DFT results

C₆H₂Br₂N₂O (P2₁2₁2₁) | rVV10 | calculated band gap Eg 1.73 eV
TiSn₂Te₆ (R-3), ordering with R-3 symmetry, 67% of pairs unlike | r2SCAN+D3(BJ) | calculated band gap Eg 0.00 eV
Ge₅Se₇ (C2/m) | HLE17 | calculated band gap Eg 0.00 eV
stillwellite-type PbBPO₅, external pressure of 6 GPa | DFT-HSE06 | calculated band gap Eg 6.21 eV
Ti₂MoGe₂Si₄ (C222), (100) in-plane biaxial strain of -0.75% | DFT-PBEsol | calculated band gap Eg 0.00 eV
C₂Cl₄N₃P (Cmcm), +1% biaxial strain in (001), no Poisson relaxation | HSE06+D3 | calculated band gap Eg 4.99 eV
TiCr2Pt9 (P4/mmm) | DFT (LDA) | calculated band gap Eg 0.00 eV
MgSnN2 (R-3m) | DFT (LDA) | calculated band gap Eg 1.96 eV [expt.: MgSnN2 (alloy, Fm-3m): band gap = 2.3 eV]